Within HSE06@PBE, LaYAl₂O₆ in P4/mmm (+2.25% shear strain between [110] and [001]) is found to have a theoretical energy gap of 4.84 eV.
In experiments on WSSe (P3m1), the optical gap is 1.84 eV (film, 1 layer, photoluminescence band centre). WSSe in P6̄m2 (at 1 GPa) was studied in optB88-vdW, where its theoretical energy gap equals 0.81 eV.
Within PET-OMat-S (machine-learned potential), HfTiNbN₃ in I4mm (+3% biaxial strain in the (110) plane) is found to have a strain energy of 32.29 meV atom⁻¹ and a mean in-plane stress σ_∥ (positive = tensile) of 14.26 GPa.
TaNb₂Ru₉ in P4/mmm (-2.4% uniaxial strain along [110], other dimensions held) was studied in optB88-vdW, where its mean density of states in a window of roughly ±0.4 eV centred on E_F equals 1.074 states/eV per atom.